[PET-MAD-S 1.6 (machine-learned potential)] antifluorite lithium telluride, -1.2% uniaxial strain parallel to [111]: V/N = 22.7 Å^3/atom [measured: unstrained Li2Te (Fm-3m): volume = 22.93 Å³/atom (diffraction)]
[DFT (PBEsol)] VNbCN (R3m): V/N = 9.8 Å^3/atom
[DFT-LDA] zinc-blende BeSe (F-43m), +1.5% uniaxial strain along [111]: V/N = 16.6 Å^3/atom
[PET-MAD-S 1.6 (machine-learned potential)] theta-tantalum nitride (P-6m2): V/N = 10.7 Å^3/atom [measured: volume = 10.78 Å³/atom (diffraction)]
[CHGNet 0.3.0 (machine-learned potential)] L12 PdCu3 (Pm-3m), (001)-plane biaxial strain: -0.8%: V/N = 12.7 Å^3/atom [measured: unstrained PdCu3 (Pm-3m): volume = 12.56 Å³/atom (diffraction)]
[DFT (PBEsol)] CuAu-ordered GaInSb2: V/N = 31.6 Å^3/atom
[rSCAN] zinc-blende indium phosphide, at a pressure of 2 GPa: V/N = 25.0 Å^3/atom [measured: InP (F-43m) at ambient pressure: volume = 25.03 Å³/atom (diffraction)]
[DFT-LDA] zinc-blende ZnS (F-43m), (001)-plane biaxial strain: -1.5%: V/N = 18.3 Å^3/atom [measured: unstrained ZnS (F-43m): volume = 19.78 Å³/atom (diffraction)]